SevenNet-0 (machine-learned potential) run on Ti2HfC3 (P-3m1) finished: volume = 11.1 Å³ per atom
PET-OMAD-S (machine-learned potential) run on ScAl2N3 (I-4m2) finished: bulk modulus = 175 GPa
PBE run on Al2GaN3 (I4/mmm) finished: hole mass (harmonic mean over directions) = 0.728 m_e
PBE run on NbHfC2 (P-3m1), lattice parameters set to TaNbC2 values finished: density of states within about 0.2 eV of the Fermi level = 0.322 states/eV per atom, mean Fermi velocity = 5.384 10⁵ m/s
PET-OMat-S (machine-learned potential) run on LiZnPS4 (I-4) finished: mean lattice thermal conductivity at 300 K = 4.201 W/(m K), lattice thermal conductivity across the c axis at 300 K = 3.955 W/(m K), lattice thermal conductivity along the c axis at 300 K = 4.694 W/(m K), mean lattice thermal conductivity at 300 K with a single isotope of each element = 4.236 W/(m K)
PBEsol run on zincblende AlP, uniaxially strained by +2% along [111] finished: lattice constant a = 5.497 Å, density = 2.318 g/cm³, mean distance to the nearest neighbour = 2.375 Å, shortest distance from Al to its first shell of neighbours = 2.375 Å, longest distance from Al to its first shell of neighbours = 2.397 Å, mean transverse strain = -0.428 % [experimental value: unstrained AlP (F-43m): a = 5.467 Å; unstrained AlP (cubic, F-43m): density 2.4 g/cm³ (300 K)]
LDA run on RhAg3 (Pm-3m) finished: volume = 15.3 Å³ per atom
PBE+D3(BJ) run on ordered Ga0.5Al0.5N (R3m), uniaxially strained by -0.5% along [1-100] finished: calculated band gap = 2.68 eV